Computed values

According to r2SCAN+rVV10, BeMnAs (P4/nmm, no. 129) has a net magnetic moment μ of 1.37 Bohr magnetons per atom. According to HSE06+D3, FeCl2·2H2O (Immm, no. 71) has a net magnetic moment μ of 0.00 Bohr magnetons per atom. As measured, FeH4(ClO)2 (C2/m) has a saturation moment per atom of 0.4722 μB (in a saturating field, 4 K, static-field magnetization). According to r²SCAN, MnMgN2 (Fd-3m, no. 227) has a net magnetic moment μ of 0.00 Bohr magnetons per atom. At the r²SCAN level, SnRu2Pa2 (I4/mmm, no. 139) shows a net magnetic moment μ of 0.00 Bohr magnetons per atom.